DFT results

compound & symmetry & system & theory & remark & result & measured \\
\hline
PtAuSn6 & R-3 & - & r2SCAN meta-GGA & - & bulk elastic modulus 67 GPa & - \\
titanite-type CaGe$_{2}$O$_{5}$ & #15 & -2.4% (100) biaxial strain & rigid-ion Morse (force field) & - & V/N 11.4 Å³/atom & unstrained CaGe2O5 (P1): volume = 11.28 Å³/atom (diffraction) \\
CdPd2Zn & Fm-3m & - & DFT (PBEsol) & - & enthalpy of formation -0.44 eV per atom & - \\
Pb$_{5}$CoGd & #123 & - & PET-OMat-S (machine-learned potential) & without LO-TO splitting & ω$_{max}$(Γ) 116 cm⁻¹ & - \\